LDA gives PbFCl-type zirconium oxide sulfide a V/N of 13.1 Å3/atom. Experimentally, ZrOS (P213) has a volume of 15.40 Å³/atom (diffraction).